First-principles data

ScBa3B9O18 (P63/m) | r2SCAN (remark: has imaginary modes; without LO-TO splitting) | top zone-centre optical mode: 1552 cm-1
WHoB4 (Pbam) | r2SCAN (remark: without LO-TO splitting) | top zone-centre optical mode: 892 cm-1
MnSb2S4 (C2/m) | r2SCAN+rVV10 (remark: without LO-TO splitting) | top zone-centre optical mode: 322 cm-1
As2Te2S (R-3m) | r2SCAN+rVV10 (remark: without LO-TO splitting) | top zone-centre optical mode: 233 cm-1
Ti2Zr2C3 (C2/m) | r2SCAN (remark: without LO-TO splitting) | top zone-centre optical mode: 645 cm-1
SeS2 (C2) | r2SCAN+rVV10 (remark: without LO-TO splitting) | top zone-centre optical mode: 460 cm-1
USr2Rb3O6 (C2/m) | r2SCAN+U (remark: without LO-TO splitting) | top zone-centre optical mode: 591 cm-1
Al2CaSr2As4 (C2/m) | r2SCAN+rVV10 (remark: without LO-TO splitting) | top zone-centre optical mode: 391 cm-1
NbCu2NdBa2O8 (P4/mmm) | r2SCAN (remark: has imaginary modes; without LO-TO splitting) | top zone-centre optical mode: 665 cm-1
alpha-ZrNI (Pmmn) | r2SCAN+rVV10 (remark: without LO-TO splitting) | top zone-centre optical mode: 637 cm-1
3R-Nb2CS2 | r2SCAN+rVV10 (remark: without LO-TO splitting) | top zone-centre optical mode: 569 cm-1
Rb2C6O4Br2·2H2O (P21/c) | r2SCAN+rVV10 (remark: without LO-TO splitting) | top zone-centre optical mode: 3644 cm-1
Ru2SrO6 (P63/mcm) | r2SCAN (remark: without LO-TO splitting) | top zone-centre optical mode: 651 cm-1; vs expt.: Ru2SrO6 (layered hexagonal, Ru honeycomb, P-31m): highest zone-centre phonon 632.5 cm⁻¹ (powder, 300 K, polarized Raman)
In2BiSe4 (Imma) | r2SCAN+rVV10 (remark: without LO-TO splitting) | top zone-centre optical mode: 187 cm-1
Sc2Se3 (P21/m) | r2SCAN+rVV10 (remark: without LO-TO splitting) | top zone-centre optical mode: 314 cm-1
IrSnCrO6 (P42nm) | r2SCAN+U (remark: without LO-TO splitting) | top zone-centre optical mode: 767 cm-1